[r2SCAN meta-GGA] Co1 Mo1 Ti1 V1 (Imm2, #44): cell volume per atom = 13.5 A^3/atom
[HSE06 hybrid DFT] Ba4ZnAu (P4/mmm): cell volume per atom = 45.1 A^3/atom
[HSE12] Al4 Sr1 (I4/mmm, #139): cell volume per atom = 22.0 A^3/atom
[r2SCAN meta-GGA] Mg₂NCl (magnesium nitride chloride) (P6₃/mmc, #194): cell volume per atom = 13.9 A^3/atom
[r2SCAN meta-GGA] Al1 As1 Hf4 N2 (P6̄m2, #187): cell volume per atom = 15.5 A^3/atom
[r2SCAN meta-GGA] Cd2 Hg2 Mg1 S6 Zn1 (Cm, #8): cell volume per atom = 24.1 A^3/atom
[rigid-ion Morse (force field)] Mn1 O4 Zn3 (P4̄3m, #215): cell volume per atom = 12.2 A^3/atom
[DFT (PBEsol)] HfS (hafnium monosulfide) (P6₃/mmc, #194): cell volume per atom = 16.5 A^3/atom
[HSE06+D3] SnBr₄ (tin(IV) bromide) (P4̄3m, #215): cell volume per atom = 42.0 A^3/atom; vs experiment: SnBr4 (P21/c): volume = 38.96 Å³/atom (diffraction)
[HSE06+D3(BJ)] Ag1 Br1 Cl1 (P2₁/m, #11), [010] axis strained uniaxially by +2%: cell volume per atom = 25.1 A^3/atom
[SCAN] Ba1 Sb1 Si1 (P6̄m2, #187): cell volume per atom = 32.0 A^3/atom
[PET-OMat-S (machine-learned potential)] Al1 Ba1 Ge1 Zn2 (Fmm2, #42): cell volume per atom = 22.7 A^3/atom